Simulation summary

tetragonal Ga3PdIr2 (P4/mmm) / DFT-HSE06 / V/N 14.1 Å3/atom
orthorhombic Co3WMo2V3Ti3 (Imm2) / DFT-PBEsol / V/N 13.3 Å3/atom
orthorhombic ZnPtZr (Cmcm) / DFT-r2SCAN / V/N 17.4 Å3/atom
tetragonal Ga3AsSb2 (I-4m2) / PET-OMat-S (machine-learned potential) / V/N 27.9 Å3/atom
tetragonal Zn2CdS2Se (I-4m2), at 1 GPa / DFT-PBEsol / V/N 21.7 Å3/atom
RuLiO3 (Pmmm) / DFT-r2SCAN / V/N 11.3 Å3/atom
B5N3As2 (Amm2) / DFT-HSE06 / V/N 10.9 Å3/atom
ε-InAu3 / DFT-HSE06 / V/N 18.4 Å3/atom [measured: volume = 17.98 Å³/atom (diffraction)]
trigonal SrSbBiO6 (P312) / OFR2 / V/N 15.3 Å3/atom
Al5In3 (Amm2) / vdW-DF-C09 / V/N 21.6 Å3/atom
orthorhombic ZnPtTi4 (Cmmm) / r2SCAN+SOC / V/N 15.9 Å3/atom
trigonal Al4Ga2P3N3 (P3m1) / DFT-r2SCAN / V/N 15.1 Å3/atom